{"compound": "BaPdAl2O5", "space_group": "C2, no. 5", "method": "HSE06", "computed VBM–CBM gap [eV]": 2.31}
{"compound": "Ga2SiO5", "space_group": "P-1, no. 2", "method": "r2SCAN", "computed VBM–CBM gap [eV]": 4.46}
{"compound": "HI2O5F", "space_group": "P1", "method": "HSE06", "computed VBM–CBM gap [eV]": 4.48}
{"compound": "ZnNi4O8", "space_group": "R-3m, no. 166", "method": "HSE06", "computed VBM–CBM gap [eV]": 1.57}
{"compound": "MnNi3Al4", "space_group": "R-3m", "method": "r2SCAN", "computed VBM–CBM gap [eV]": 0.00}
{"compound": "SiOF2", "space_group": "Ama2", "method": "HSE06", "computed VBM–CBM gap [eV]": 8.57}
{"compound": "ThGe", "space_group": "Fm-3m", "method": "HSE06", "computed VBM–CBM gap [eV]": 0.00}
{"compound": "ZrSeS", "space_group": "P21/m, no. 11", "method": "HSE06", "computed VBM–CBM gap [eV]": 1.29, "experiment": "ZrSeS (alloy, P-3m1): band gap = 1.32 eV (optical absorption)"}